{"compound": "Ti4GeSi7", "space_group": "I212121", "method": "r2SCAN meta-GGA", "ΔEf [eV/atom]": -0.50}
{"compound": "Sc-Ag compound ScAg3", "space_group": "I4/mmm, No. 139", "method": "r2SCAN meta-GGA", "ΔEf [eV/atom]": -0.19}
{"compound": "Y2NiSi3Se", "space_group": "Cmcm", "method": "r2SCAN meta-GGA", "ΔEf [eV/atom]": -1.02}
{"compound": "CsCu3O2", "space_group": "R-3m", "method": "r2SCAN+U+rVV10", "ΔEf [eV/atom]": -0.82}
{"compound": "yttrium hafnium germanide (YHfGe2)", "space_group": "Pmn21, No. 31", "method": "r2SCAN meta-GGA", "ΔEf [eV/atom]": -0.80}
{"compound": "Cu3Hg2Be2In2AlTe10", "space_group": "C2, No. 5", "method": "HSE06 hybrid DFT", "ΔEf [eV/atom]": -0.42}
{"compound": "β-YSF", "method": "r2SCAN meta-GGA", "ΔEf [eV/atom]": -3.32}
{"compound": "NaZr6C3O6", "space_group": "P-31m, No. 162", "method": "r2SCAN meta-GGA", "ΔEf [eV/atom]": -2.37}
{"compound": "TaMo2Ga2B4", "space_group": "Immm", "method": "r2SCAN meta-GGA", "ΔEf [eV/atom]": -0.47}
{"compound": "calcium rhenium oxide (Ca9ReO9)", "space_group": "P4/nmm, No. 129", "method": "r2SCAN meta-GGA", "ΔEf [eV/atom]": -2.98}
{"compound": "Ni17CuSn4Te2Se2", "space_group": "P4mm", "method": "r2SCAN meta-GGA", "ΔEf [eV/atom]": -0.15}
{"compound": "calcium cobalt silicide (Ca2CoSi)", "space_group": "P4/nmm, No. 129", "method": "r2SCAN meta-GGA", "ΔEf [eV/atom]": -0.35}
{"compound": "ruthenium bismuth antimonide (Ru3BiSb5)", "space_group": "P21, No. 4", "method": "r2SCAN+rVV10", "ΔEf [eV/atom]": -0.23}
{"compound": "CsBeSiH5", "space_group": "Pnnm, No. 58", "method": "r2SCAN meta-GGA", "ΔEf [eV/atom]": -0.19}
{"compound": "Nb5S8F2", "space_group": "R3m, No. 160", "method": "r2SCAN+rVV10", "ΔEf [eV/atom]": -1.59}
{"compound": "Tl3Ga3SiSe8", "space_group": "P-42c", "method": "r2SCAN+rVV10", "ΔEf [eV/atom]": -0.65}
{"compound": "calcium iridium nitride (Ca3IrN)", "space_group": "Cmcm, No. 63", "method": "r2SCAN meta-GGA", "ΔEf [eV/atom]": -0.56}
{"compound": "GaAsO4", "space_group": "I-4, No. 82", "method": "HSEsol", "ΔEf [eV/atom]": -1.63, "measured": "GaAsO4 (P3121): formation enthalpy -240.6 kcal/mol (298 K)"}
{"compound": "Ti2SiO5", "space_group": "I41/amd", "method": "r2SCAN+U", "ΔEf [eV/atom]": -3.16}
{"compound": "Be2GeSiAs4", "space_group": "C2, No. 5", "method": "r2SCAN+rVV10", "ΔEf [eV/atom]": -0.27}
{"compound": "Na3SbO", "space_group": "Cmc21", "method": "r2SCAN+rVV10", "ΔEf [eV/atom]": -1.07}
{"compound": "TaTe2Cl6", "space_group": "P-1, No. 2", "method": "r2SCAN+rVV10", "ΔEf [eV/atom]": -1.22}
{"compound": "Hf2GeB2", "space_group": "P-6m2", "method": "r2SCAN meta-GGA", "ΔEf [eV/atom]": -0.85}
{"compound": "rocksalt LaAs", "method": "r2SCAN meta-GGA", "ΔEf [eV/atom]": -1.84, "measured": "formation enthalpy -73 kcal/mol, or -1.58 eV/atom (NaCl structure)"}
{"compound": "CaSi2O5", "space_group": "P21/c, No. 14", "method": "r2SCAN+rVV10", "ΔEf [eV/atom]": -3.19, "measured": "CaSi2O5 (P-1): formation enthalpy -2483 kJ/mol (by high-temperature oxide melt calorimetry)"}
{"compound": "As2Te2S", "space_group": "R-3m, No. 166", "method": "r2SCAN+rVV10", "ΔEf [eV/atom]": -0.04}
{"compound": "Nowotny phase Mo5Si3C", "method": "r2SCAN meta-GGA", "ΔEf [eV/atom]": -0.32}
{"compound": "TlCl3", "space_group": "R-3c", "method": "r2SCAN+rVV10", "ΔEf [eV/atom]": -0.90, "measured": "TlCl3 (CrCl3 type): formation enthalpy -315 kJ/mol"}
{"compound": "Sr16AcBi8Sc7O48", "space_group": "P-1, No. 2", "method": "HSE06 hybrid DFT", "ΔEf [eV/atom]": -2.45}
{"compound": "TiO(NO3)2", "space_group": "P31, No. 144", "method": "r2SCAN+U+rVV10", "ΔEf [eV/atom]": -1.10}
{"compound": "Cd3S2Cl2", "space_group": "I213", "method": "r2SCAN meta-GGA", "ΔEf [eV/atom]": -0.97}
{"compound": "SrAgGeTaO6", "space_group": "P4/nmm, No. 129", "method": "HSE06 hybrid DFT", "ΔEf [eV/atom]": -2.20}